SOGGA predicts that AuCuPd$_4$Sn$_2$ (Amm2) has a volume of 15.6 Å³ per atom.

BKS (force field) predicts that O$_2$Si (R32) has a volume of 16.0 Å³ per atom. In the lab, O2Si (P3221) shows a volume of 12.56 Å³/atom (diffraction).

HISS predicts that NbRu$_3$Si$_4$ (R3) has a density of electronic states g(E) within roughly 0.2 eV on either side of the Fermi level of 0.421 states/eV per atom.

DSH gives NaRbS (P4$_2$/mmc) a theoretical min. direct gap of 3.977 eV.

GGA-PBEsol predicts that AsLaO$_4$ (I4$_1$/a) (remark: without LO-TO splitting) has a highest-frequency Γ mode without LO–TO splitting of 804 cm⁻¹.

GGA-PBEsol gives CaF$_6$InV (P312) a VRH shear modulus G of 9.95 GPa, a VRH Young's modulus of 27.08 GPa, a C11 of 64.50 GPa, a C12 of 43.82 GPa, a C13 of 21.92 GPa and a C33 of 28.96 GPa.

AM05 predicts that delta-Al3Ni2 (P-3m1) (+2.25% shear strain between [0001] and [11-20]) has a theoretical electronic band gap of 0.00 eV.

rVV10 gives S$_3$Sb$_2$Se (Cm) a compression modulus of 27 GPa.

r²SCAN predicts that Se$_2$TeY$_2$ (Immm) has a volume of 32.2 Å³ per atom.

GGA-PBEsol predicts that GeO$_8$Si$_2$Sn (Immm) has a transverse acoustic velocity v$_T$ in polycrystalline form of 5.000 km s⁻¹ and a Debye temperature (elastic) of 787.4 K.

mBEEF gives CaLaRu$_2$Sn$_2$ (P4mm) a density of electronic states g(E) within roughly 0.2 eV on either side of the Fermi level of 0.562 states/eV per atom.

r²SCAN predicts that Cd$_2$O$_4$Sn (Pbam) (shear strain of +2.4% between the [001] and [010] directions) has a theoretical min. direct gap of 1.159 eV.

vdW-DF-C09 predicts that half-Heusler GePdTi has a volume of 17.1 Å³ per atom. Experiment gives GePdTi (P-62m) a volume of 15.52 Å³/atom (293 K, diffraction).

vdW-DF3-opt1 predicts that AlCLaN$_2$O$_2$ (P3m1) (remark: without LO-TO splitting) has a highest-frequency Γ mode without LO–TO splitting of 2078 cm⁻¹.

MACE-MPA-0 (machine-learned potential) predicts that tetragonal perovskite BaO$_3$Pb has a volume of 16.4 Å³ per atom. When BaO3Pb (C2/m) is measured, the volume is 15.47 Å³/atom (diffraction).

r²SCAN gives ZrWMo2 (Fm-3m) an electron-phonon coupling strength λ of 0.384 and an electron mean free path at 300 K of 9.433 nm.

mTASK predicts that Al$_3$InP$_4$ (Pmm2) (lattice fixed to that of InAl$_3$As$_4$) has a theoretical electronic band gap of 2.84 eV.

HSEsol gives Fe$_2$Ge$_2$La (I4/mmm) (ε_[100] = +1.6%, uniaxial) a volume of 16.6 Å³ per atom.

PBEsol+D3 predicts that AlCsS$_2$ (C2/c) (ε_[010] = +1.6%, uniaxial) has a theoretical electronic band gap of 3.30 eV.

MACE-MPA-0 (machine-learned potential) predicts that Al$_2$As$_4$BIn (P3m1) has a lowest optical phonon frequency at Γ (imaginary shown as negative) of 40.86 cm⁻¹.

SG4 predicts that Ce$_4$Ge$_3$Mn$_4$Si (I4mm) (remark: doubtful: the result may have an error that comes from the set-up or the analysis) has a density of electronic states g(E) within roughly 0.4 eV on either side of the Fermi level of 1.992 states/eV per atom.

HSEsol predicts that Zr3Al (Pmmn) has a density of electronic states g(E) within roughly 0.2 eV on either side of the Fermi level of 0.599 states/eV per atom.

GGA-PBEsol predicts that Co$_3$PtSi$_4$ (R3) (lattice fixed to that of Co$_3$NiSi$_4$) has a density of electronic states g(E) within roughly 0.2 eV on either side of the Fermi level of 0.407 states/eV per atom.

HSE predicts that InN$_4$ScY$_2$ (Pmmm) has a ΔE$_f$ of -1.31 eV/atom.

r2SCAN+D3(BJ) gives S$_2$Se$_2$SnV (P-3m1) (remark: without LO-TO splitting) a highest-frequency Γ mode without LO–TO splitting of 374 cm⁻¹.

PET-OMAD-S (machine-learned potential) predicts that AsGa$_3$N$_2$ (P6$_3$mc) has a ΔE$_f$ of -0.22 eV/atom.

BEEF-vdW predicts that Hf$_2$S$_5$SeZr (Cm) has a ΔE$_f$ of -1.59 eV/atom.

HISS predicts that AuLa$_2$LiO$_2$Te$_2$ (P-4m2) ((001) plane strained biaxially by +1.5%, remaining dimensions unchanged) has a theoretical min. direct gap of 2.463 eV, a strain energy E$_s$ of 5.205 meV atom⁻¹ and an average in-plane normal stress (+ tensile, − compressive) of 2.484 GPa.

r²SCAN predicts that KNbO$_3$ (Amm2) (biaxial ε$_∥$ = +2.4%, (001) plane) has a volume of 13.5 Å³ per atom. In experiments on unstrained KNbO3 (Amm2), the volume is 12.94 Å³/atom (diffraction).

HSE predicts that PbV$_5$ (Cmmm) has a density of electronic states g(E) within roughly 0.2 eV on either side of the Fermi level of 0.552 states/eV per atom.

r²SCAN predicts that Cd2Zn5Te7 (R3m) has a unit-cell parameter a of 4.403 Å, a c-axis length of 76.05 Å, a theoretical density of 5.638 g/cm³ and a mean nearest-neighbour distance of 2.670 Å.

PBEsol+DMFT predicts that marcasite FeTe$_2$ (external pressure of 3 GPa) has a maximum long-time d-shell magnetic moment in the paramagnetic phase of 0.090 μ_B and a maximum short-time (τ = 0) d-shell moment of 1.550 μ_B.